We ran DFT (PBEsol) on Cs₂AgAuO₂ in C2/m (1/1 superlattice) and found that its electron effective mass is 1.15 m_e.
Experimentally, GaAs (F-43m) has a density of 5.3 g/cm³ (298 K) and a = 5.653 Å (cubic zinc blende, XRD peak at bulk reference position). We ran DFT (PBEsol) on zinc-blende GaAs in F-43m and found that its theoretical density is 5.301 g/cc, its average nearest-neighbor distance ⟨dNN⟩ is 2.450 Å, its lattice parameter a is 5.659 Å and its average distance d_avg from As to the 4 nearest atoms is 2.450 Å.